Calculated properties

wurtzite SiC, uniaxial [0001] strain of -1.5% | mBEEF | mean atomic volume: 10.1 Å3/atom; vs experimental value: unstrained SiC (P63mc): volume 10.34 Å³/atom (diffraction)
Cd4Cu4As3P (space group I4mm) | GGA-PBEsol (remark: without LO-TO splitting) | highest-frequency Γ mode without LO–TO splitting: 282 cm-1
phi-AgIn2 | GGA-PBEsol | lowest zone-center optical phonon frequency (negative if imaginary): 51.74 cm-1
SrS3 (space group Pc) | GGA-PBEsol | conduction-band effective mass: 0.60 m0
monoclinic As2Se3 (space group P2_1/c), +0.75% (010) biaxial strain | r²SCAN+D3(BJ) | lowest zone-center optical phonon frequency (negative if imaginary): 19.22 cm-1
Ba2Sc2O5 (space group C2/m) | GGA-PBEsol (remark: without LO-TO splitting) | highest-frequency Γ mode without LO–TO splitting: 606 cm-1
Sn6SiO8 (space group F-43m), under 7.5 GPa pressure | HSE06 hybrid DFT | lattice constant a: 9.938 Å | calculated density: 5.876 g/cm³ | ⟨dNN⟩: 1.919 Å | shortest center-to-vertex distance in the Si coordination polyhedron: 1.623 Å | maximum first-shell bond length around silicon: 1.623 Å | ΔV/V0: -12.20 %
InCl (space group Cmcm), +0.75% (001) biaxial strain | HSE06 hybrid DFT | calculated band gap: 1.74 eV
HfFe2Sn (space group Fm-3m) | DFT-LDA | density of states N(E) averaged over approximately EF ± 0.4 eV: 0.604 states/eV per atom
Ta2Nb3V (space group R-3m) | PET-OMAD-S (machine-learned potential) | bulk modulus B0: 170 GPa
AlB3P2Sb2 (space group Cmm2), under 6 GPa pressure | DFT-LDA (remark: without LO-TO splitting) | highest-frequency Γ mode without LO–TO splitting: 668 cm-1
L21 MnCo2Sn, uniaxial [110] strain of +3% | GGA-PBEsol | mean atomic volume: 13.0 Å3/atom; vs experimental value: unstrained MnCo2Sn (Fm-3m): volume 13.57 Å³/atom (diffraction)
PtNi4Al5 (space group P4/mmm) | GGA-PBEsol | density of states N(E) averaged over approximately EF ± 0.2 eV: 0.408 states/eV per atom | VRH shear modulus G: 58.66 GPa | Young's modulus E in the Hill approximation: 158.6 GPa | C11: 200.9 GPa | C12: 164.5 GPa | C13: 163.8 GPa; vs experimental value: PtNi4Al5 (alloy, Pm-3m): Young's modulus 184 GPa (scanning acoustic microscopy and depth-sensing indentation)
SnPbSi2O8 (space group Cmmm), lattice fixed to that of SnGeSi2O8 | sX-LDA | calculated minimum direct band gap: 4.054 eV
SrGeTeO6 (space group P312), on the lattice of SrSnTeO6 | HSE06 hybrid DFT | calculated minimum direct band gap: 4.187 eV
K2ScSbTe2S2 (space group P2/m) | DFT-LDA | conduction-band effective mass: 0.39 m0
θ-Al2O3, uniaxial [010] strain of -0.5% | r2SCAN meta-GGA | calculated band gap: 5.58 eV; vs experimental value: unstrained Al2O3 (θ, C2/m): band gap 7.4 eV
Mg2Y6Ga3Si (space group I4mm) | PET-OMAD-S (machine-learned potential) | formation enthalpy: -0.47 eV per atom
RhAl3 (space group Cmcm) | r2SCAN meta-GGA | calculated band gap: 0.00 eV
HfTa2W3C6 (space group P4mm), lattice fixed to that of HfTa2Nb3C6 | DFT-LDA | density of states N(E) averaged over approximately EF ± 0.4 eV: 0.424 states/eV per atom
Mg2CdTi3Ru3Ir3 (space group Imm2) | HSE06 hybrid DFT | calculated band gap: 0.00 eV
Zr4GaSi (space group I422) | MACE-MPA-0 (machine-learned potential) | bulk modulus B0: 108 GPa
MoPt2-type WPt2 | HSE06 hybrid DFT (remark: without LO-TO splitting) | highest-frequency Γ mode without LO–TO splitting: 194 cm-1
GaAlNAs (space group Cc) | HSE06 hybrid DFT | calculated band gap: 2.10 eV